First-principles data

BaAl₄Se₇ (space group Pc), geometry optimized at the r²SCAN+rVV10 level by G0W0 from r2SCAN -> theoretical electronic band gap 4.15 eV
2H-WSe₂ by AM05 (remark: it relaxed far from the starting structure) -> a-axis length 3.266 angstrom, length of lattice vector c 20.536 angstrom [expt.: a = 3.28 Å]
rock-salt EuO by LAK -> volume 16.8 Å3/atom [expt.: volume = 17.01 Å³/atom (diffraction)]
spinel HgCr₂S₄ by HSE06+D3 (remark: D3 may have made this false) -> highest Γ phonon frequency (with NAC) 405 cm⁻¹
chalcopyrite CuFeS₂ by PBEsol -> volume 16.9 Å3/atom [expt.: volume = 18.22 Å³/atom (diffraction)]
rock-salt YN, structure from r2SCAN relaxation by QSGW -> theoretical electronic band gap 1.75 eV [expt.: band gap = 1.5 eV]
CuV₂S₄ (space group Fd3̄m) by r2SCAN+D4 -> magnetic moment 0.43 μ_B/atom
PrPt (space group Pnma) by revPBE+D3 -> formation enthalpy -0.98 eV/atom [expt.: PrPt (Cmcm): formation enthalpy = -206.9 kJ/mol (298 K, high temperature calorimetry)]
hexagonal GaS, using r2SCAN+D4 cell and atomic positions by r2SCAN (remark: of the electrons alone, at long wavelengths) -> refractive index 2.41, double refraction 0.333 [expt.: refractive index = 2.715 (at 633 nm)]
Ag₂Nb(S₂)(P₂S₆) (space group Pnma), structure from r2SCAN relaxation by G0W0 from r2SCAN -> theoretical smallest direct gap 2.94 eV
NbAu₂ (space group P6/mmm) by HSEsol -> formation enthalpy -0.18 eV/atom
CsCl-type NiAl by r2SCAN -> volume 11.8 Å3/atom [expt.: volume = 11.96 Å³/atom (diffraction)]